Calculated properties

Task: estimate the HSE12s result for the (010) surface of SnGe4Si (Cm) (4.1 Å film, hydrogen-capped).
Answer: ionization potential (IP) 5.31 eV

Q: What does PBEsol+DMFT give for a Pt atom occupying a Mg lattice site (site 1 of 2) in Mg$_3$V$_2$O$_8$ (Cmce) (1 in every 6 substituted)?
A: The largest long-lived d-shell local moment in the paramagnetic state is 0.096 μ_B and the largest instantaneous d-electron local moment is 1.501 μ_B.

Q: What does DFT (LDA) give for CoNi$_2$ (Immm) (remark: doubtful: it includes the strain energy of another functional's geometry)?
A: The ΔE$_f$ is 0.00 eV per atom.

Task: estimate the r2SCAN+SOC result for the La$_4$GeP$_2$ (010) surface (Cmcm) (film thickness 13.7 Å).
Answer: calculated band-gap energy 0.00 eV

Q: What does DFT-HSE06 give for an Al atom occupying a Ge lattice site in TiRh$_4$Zn$_2$Ge (P4/mmm) (1 in every 4 substituted)?
A: The D(E) averaged from about 0.4 eV below to about 0.4 eV above E$_F$ is 0.187 states/eV per atom.

Task: estimate the HISS result for the CaLaSe$_2$ (001) surface (I4$_1$/amd) (film thickness 14.8 Å).
Answer: calculated band-gap energy 0.00 eV

Q: What does r2SCAN+rVV10 give for the YCuPb (10$\bar{1}$0) surface (P6$_3$mc) (film thickness 7.9 Å)?
A: The calculated band-gap energy is 0.00 eV.

Task: estimate the DFT-HSE06 result for a (100) film of TiRhSi (about 12 Å thick, with Ta for the outermost Ti).
Answer: calculated band-gap energy 0.00 eV

Task: estimate the r2SCAN-L result for KTaO$_3$ (P4mm).
Answer: volume per atom 12.8 Å^3/atom
In experiments on KTaO3 (Pm-3m), the volume is 12.69 Å³/atom (298 K, diffraction).

Q: What does GFN1-xTB (tight binding) give for B3AlNAsP2 (Pm)?
A: The calculated band-gap energy is 0.99 eV.

Q: What does r2SCAN+rVV10 give for a substitutional Hf dopant in Co (Fm$\bar{3}$m) (1 in every 27 substituted)?
A: The D(E) averaged from about 0.4 eV below to about 0.4 eV above E$_F$ is 0.759 states/eV per atom, the spin polarisation in the vicinity of the Fermi level is -65.39 %, the total spin moment per cell is 45.75 μ_B and the maximum local spin moment is 1.972 μ_B.

Task: estimate the DFT-HSE06 result for SrCuIn$_3$ (I4mm).
Answer: D(E) averaged from about 0.4 eV below to about 0.4 eV above E$_F$ 0.346 states/eV per atom

Q: What does DFT-r2SCAN give for the CoCu$_5$Al$_4$ (010) surface (C2/m) (film thickness 4.0 Å)?
A: The magnetic moment per atom is 0.16 μB/atom.

Q: What does DFT-HSE06 give for Cs$_2$HfCl$_4$Br$_2$ (C2/m)?
A: The separation of the closest pair of atoms is 2.452 Å.

Task: estimate the DFT-PBEsol result for an Al atom occupying a Ga lattice site in TiPt$_2$Ga (Pmmn) (1 in every 8 substituted).
Answer: D(E) averaged from about 0.4 eV below to about 0.4 eV above E$_F$ 0.572 states/eV per atom

Q: What does DFT-PBEsol give for the NaC (010) surface (Immm) (film thickness 13.5 Å)?
A: The E$_{vac}$ − E$_{CBM}$ is 2.23 eV.

Task: estimate the DFT-PBEsol result for a neutral Ag vacancy in Ag2Zn5Al (I4/mmm) (32-atom cell, from the pure elements).
Answer: E$_{form}$ 0.42 eV

Task: estimate the DFT-PBEsol result for a Si atom occupying an Al lattice site (next to 4 Co and 4 Ni) in CoNi$_3$Al$_2$ (P4mm) (1 in every 8 substituted) (remark: doubtful).
Answer: D(E) averaged from about 0.4 eV below to about 0.4 eV above E$_F$ 1.060 states/eV per atom, total spin moment per cell 0.007 μ_B and maximum local spin moment 0.002 μ_B

Task: estimate the DFT-r2SCAN result for Zn substituting for Sn in hexagonal Mn3Sn (P63/mmc) (1 in 6).
Answer: substitutional energy 0.34 eV

Task: estimate the SG4 result for the (010) surface of In2AlF6 (C2/m) (3.6 Å film) (remark: doubtful).
Answer: work function φ 5.48 eV

Task: estimate the HISS result for a nanosheet of CaTlTeI (R3m) (2L) (remark: doubtful).
Answer: E$_{vac}$ − E$_{CBM}$ 5.37 eV

Q: What does MS-B86bl give for a neutral native F interstitial in KH$_3$Cu$_2$P$_2$O$_8$F$_2$ (C2/m) (supercell size: 36 atoms, reference: pure elements) (remark: doubtful: it includes the strain energy of another functional's geometry)?
A: The E$_{form}$ is 0.01 eV.

Task: estimate the DFT-r2SCAN result for Si$_3$GeO$_8$ (P2$_1$2$_1$2).
Answer: CBM effective mass 0.56 m_0

Task: estimate the DFT-PBEsol result for the MgVN$_2$ (10$\bar{1}$0) surface (R$\bar{3}$m) (film thickness 5.8 Å).
Answer: work function φ 4.11 eV